Compound; Symmetry; System; Theory; Ionisation energy [eV]; observed
scheelite strontium tungsten oxide; I4₁/a; (001) slab, 8.9 Å thin film; HSE06@PBE; 8.45; -
InP (indium(III) phosphide); -; (110) slab, 12.6 Å thin film; GGA-PBEsol; 5.20; ionisation energy = 5.85 eV ((110) face, photoemission)